crystal  symmetry  case  method  remark  net magnetization [μB/atom]  measured
Co<sub>2</sub>Cu<sub>4</sub>AgAl  Pmm2  -  PBEsol  -  0.20  -
NiMn2S4  C2/m  -  r2SCAN  not the ground state; doubtful  0.55  -
Fe<sub>4</sub>PtNi  Cmmm  -  r2SCAN  -  2.05  -
CoAg  R-3m  -  PBEsol  -  0.85  -
TaRuPt<sub>4</sub>  F-43m  -  LAK  -  0.26  -
Co21Ga2B6  Fm-3m  -  r2SCAN  -  0.89  -
Cu<sub>2</sub>CoAl<sub>3</sub>  P4/mmm  -  r2SCAN  -  0.12  -
Co3InSn2  P4mm  -  r²SCAN+rVV10  -  0.71  -
MnAlSn  P4/nmm  spins parallel  LDA  -  0.50  -
L12 Fe<sub>3</sub>Pt  -  +1% biaxial strain in the (111) plane  PBEsol  -  2.11  unstrained Fe0.75Pt0.25 (Pm-3m): saturation moment per atom = 2.15 μB
Ta3Nb2CrC6  P3m1  -4.5% uniaxial strain along [1-100], other dimensions held  PBEsol  -  0.11  -
Nb<sub>2</sub>Mn<sub>3</sub>Al  P4/mmm  on the lattice of V2Mn3Al  BLYP  -  0.28  -